InSb-IV in Cmcm
functional: r²SCAN+rVV10
volume: 27.9 Å³ per atom
measured: InSb (F-43m): volume 33.85 Å³/atom (diffraction)

Rb2Se in Pnma, #62
functional: r²SCAN+rVV10
shear modulus: 7 GPa
Young's modulus: 18 GPa

BHS in P213, #198
functional: HSE06
calculated band gap: 4.68 eV

AlSiSe3 in R-3, #148
functional: DD-RSH-CAM with spin-orbit coupling
calculated excess of the least direct gap over the band gap by DD-RSH-CAM: 0.38 eV

Cs2AuCl in P4/mmm, #123
functional: HSE06
calculated band gap: 1.89 eV

KNbSe2 in P63/mmc, #194
functional: PBE
energy of formation: -1.00 eV per atom

Li2TiTe3 in C2/m
functional: r²SCAN+rVV10
volume: 24.1 Å³ per atom

Ti4Mn3Cu in Im-3m, #229
functional: r2SCAN
density: 6.30 g/cm³
energy above competing phases: 41 meV/atom
cohesive energy: 4.13 eV/atom
states at Fermi level: 1.07 per eV per atom

Pb4MnTe5 in P-3m1, #164
functional: r2SCAN
largest atomic moment: 4.53 μB
magnetisation: 0.00 T
lead of parallel spins over the best other order: -18 meV per magnetic atom

NaFeF4 in I41md, #109
functional: r²SCAN+U
volume: 12.6 Å³ per atom
measured: NaFeF4 (P21/c): volume 12.99 Å³/atom (diffraction)

AcBiFe2O6 in Pmc21, #26
functional: r²SCAN+rVV10
energy of formation: -2.19 eV per atom

Fr2NaLuCl6 in Fm-3m, #225
functional: G₀W₀@r²SCAN (with r²SCAN's spin-orbit coupling added)
calculated least direct gap by G0W0 with spin-orbit coupling: 8.20 eV
calculated excess of the least direct gap over the band gap by G0W0 with spin-orbit coupling: 0.00 eV

YNi4Pd in F-43m, #216
functional: r2SCAN
energy of formation: -0.31 eV per atom

Lu3Co4Al5 in Pm, #6
functional: r2SCAN
volume: 15.8 Å³ per atom

BaY2BeO5 in I4/mcm, #140
functional: r2SCAN
energy of formation: -3.41 eV per atom

BeWN2 in P63mc, #186
functional: r²SCANh
calculated band gap: 1.90 eV

Ca7Bi2S10 in R-3m, #166
functional: HSE06
calculated band gap: 2.09 eV

YHfSbO6 in P312, #149
functional: r2SCAN
energy of formation: -2.95 eV per atom

Ni2Zr3Ta2O13 in Cm, #8
functional: PBE
net moment: 0.05 μB per atom

wurtzite CuH
functional: r2SCAN
energy of formation: 0.12 eV per atom
measured: formation enthalpy 21 kJ/mol (298 K, polymeric solid)

Mn2Ir2Al in I4/mmm, #139
functional: r2SCAN
lead of parallel spins over the best other order: -346 meV per magnetic atom

CoO2H in P63/mmc
functional: PBE
bulk modulus: 211 GPa

orthorhombic CoSe2 in Pnnm
functional: r2SCAN
largest atomic moment: 1.12 μB
magnetisation: 0.22 T
size of the spin polarisation at Fermi level: 100 %
lead of parallel spins over the best other order: 68 meV per magnetic atom

CrMoO3F3 in R3, #146
functional: r²SCAN+U
largest atomic moment: 2.36 μB
magnetisation: 0.00 T
lead of parallel spins over the best other order: -3.7 meV per magnetic atom

Ca3As2 in P-3m1, #164
functional: DD-r²SCANH with spin-orbit coupling
excess of the least direct gap over the band gap by DD-r2SCANH: 0.44 eV

LaIr3B in Pm-3m
functional: PBE
energy of formation: -0.47 eV per atom

Be2B2O5 in C2/c, #15
functional: PBE
net moment: 0.00 μB per atom

Tl3Cr(O2)4 in I-42m, #121
functional: r²SCAN+U
energy of formation: -0.75 eV per atom

CoFeO3 in R3c, #161
functional: r2SCAN
energy of formation: -1.45 eV per atom

ZrS2 in Pnma
functional: r2SCAN
calculated band gap: 0.72 eV
measured: ZrS2 (P-3m1): band gap 1.82 eV

γ-LiFeO2 in I41/amd, #141
functional: HSE06
energy of formation: -1.93 eV per atom
measured: LiFeO2 (cubic, Fm-3m): formation enthalpy -769 kJ/mol (298 K)

La2YCu3O8 in P4/mmm, #123
functional: r2SCAN
energy of formation: -2.33 eV per atom